First-principles data

Q: What does SevenNet-l3i5 (machine-learned potential) give for BaSiF6 [R-3m]?
A: The mean atomic volume is 13.8 Å³/atom.
Measurements on it find a volume of 13.08 Å³/atom (diffraction).

Q: What does r2SCAN give for cubic MgPtCuIn [F-43m]?
A: The mean atomic volume is 16.2 Å³/atom.